Calculated properties

fluorite-type platinum dialuminide (Fm-3m) / RPBE (remark: without LO-TO splitting) / highest zone-center phonon frequency 281 cm⁻¹
cubic Cs2RbInF6 (Fm-3m) / PET-MAD-S 1.6 (machine-learned potential) (remark: without LO-TO splitting) / highest zone-center phonon frequency 504 cm⁻¹
trigonal ordered Ge1.5Si1.5N4 (P3) / PET-OMAD-S (machine-learned potential) (remark: without LO-TO splitting) / highest zone-center phonon frequency 961 cm⁻¹
trigonal Pb3SeTe2 (P-3m1) / MACE-MPA-0 (machine-learned potential) (remark: without LO-TO splitting) / highest zone-center phonon frequency 154 cm⁻¹
HfO2 (P42/nmc) / DFT-PBE (remark: without LO-TO splitting) / highest zone-center phonon frequency 651 cm⁻¹ [measured: HfO2 (monoclinic, P21/c): highest zone-centre phonon = 774 cm⁻¹ (highest Raman-active mode, Raman spectroscopy)]
monoclinic ordered GeS0.5Te0.5 (Pm), +3% shear deformation between [001] and [010] / CHGNet 0.3.0 (machine-learned potential) (remark: without LO-TO splitting) / highest zone-center phonon frequency 206 cm⁻¹
rhombohedral InAlO3 (R3m), (11-20)-plane biaxial strain: -3%, cell clamped out of plane / DFT-PBEsol (remark: without LO-TO splitting) / highest zone-center phonon frequency 717 cm⁻¹
tetragonal Na5CoSO2 (P4/mmm), (001)-plane biaxial strain: -1.5%, cell clamped out of plane / MACE-MPA-0 (machine-learned potential) (remark: without LO-TO splitting) / highest zone-center phonon frequency 655 cm⁻¹
orthorhombic GaAl6NAs6 (Imm2) / GFN1-xTB (tight binding) (remark: without LO-TO splitting) / highest zone-center phonon frequency 398 cm⁻¹
δ-tungsten mononitride / DFT (LDA) (remark: without LO-TO splitting) / highest zone-center phonon frequency 496 cm⁻¹
cubic MgAg2Al (Fm-3m) / PET-OMat-S (machine-learned potential) (remark: without LO-TO splitting) / highest zone-center phonon frequency 232 cm⁻¹
α-manganous sulfide, at 3 gigapascals / SevenNet-l3i5 (machine-learned potential) (remark: not the ground state; without LO-TO splitting) / highest zone-center phonon frequency 222 cm⁻¹ [measured: MnS (rock salt, Fm-3m) at ambient pressure: highest zone-centre phonon = 185 cm⁻¹ (infrared reflectance)]
trigonal ordered Ge0.25Si0.75 (P3m1), -1.2% isotropic strain within the (0001) plane / DFT-PBEsol (remark: without LO-TO splitting) / highest zone-center phonon frequency 504 cm⁻¹ [measured: Ge0.25Si0.75 (diamond-type random alloy, Fd-3m): highest zone-centre phonon = 502 cm⁻¹ (film, 300 K, Raman scattering)]
cubic rubidium silicofluoride, ε_[001] = +1%, uniaxial / DFT-r2SCAN (remark: without LO-TO splitting) / highest zone-center phonon frequency 727 cm⁻¹ [measured: unstrained Rb2SiF6 (Fm-3m): highest zone-centre phonon = 732 cm⁻¹ (powder, infrared absorption in Nujol mull)]
hexagonal trirubidium antimonide / PET-MAD-S 1.6 (machine-learned potential) (remark: without LO-TO splitting) / highest zone-center phonon frequency 92 cm⁻¹
ZrSiO4 (F-43m), -0.5% biaxial strain in the (110) plane / SevenNet-0 (machine-learned potential) (remark: without LO-TO splitting) / highest zone-center phonon frequency 1048 cm⁻¹ [measured: unstrained ZrSiO4 (zircon, tetragonal, I41/amd): highest zone-centre phonon = 1008 cm⁻¹ (Raman spectroscopy)]
monoclinic In6TeSSe4 (Cm) / SevenNet-l3i5+D3(BJ) (machine-learned potential) (remark: without LO-TO splitting) / highest zone-center phonon frequency 243 cm⁻¹
Ga2AlAsSb2 (P3m1), +1% biaxial strain in the (0001) plane / SevenNet-l3i5 (machine-learned potential) (remark: without LO-TO splitting) / highest zone-center phonon frequency 311 cm⁻¹
Mn2CoPdSb2 (R3m) / PET-OMat-S (machine-learned potential) (remark: without LO-TO splitting) / highest zone-center phonon frequency 231 cm⁻¹
trigonal MoSnSi (P3212), (0001)-plane biaxial strain: -3%, cell clamped out of plane / DFT-PBEsol (remark: without LO-TO splitting) / highest zone-center phonon frequency 359 cm⁻¹
4H diamond (carbon) / DFT (LDA) (remark: without LO-TO splitting) / highest zone-center phonon frequency 1348 cm⁻¹ [measured: C (diamond, Fd-3m): highest zone-centre phonon = 1331 cm⁻¹ (Raman)]
wurtzite copper monochloride (P63mc), (0001)-plane biaxial strain: +1%, cell clamped out of plane / DFT-PBE (remark: without LO-TO splitting) / highest zone-center phonon frequency 237 cm⁻¹ [measured: unstrained CuCl (F-43m): highest zone-centre phonon = 173 cm⁻¹ (single crystal, 80 K, Raman)]
cubic titanium(IV) oxide (Fm-3m) / MACE-MPA-0 (machine-learned potential) (remark: without LO-TO splitting) / highest zone-center phonon frequency 551 cm⁻¹ [measured: TiO2 (P42/mnm): highest zone-centre phonon = 828 cm⁻¹ (300 K, polarised Raman)]
trigonal ordered GaTe0.25Se0.5S0.25 (P3m1) / PBE+D3(BJ) (remark: without LO-TO splitting) / highest zone-center phonon frequency 317 cm⁻¹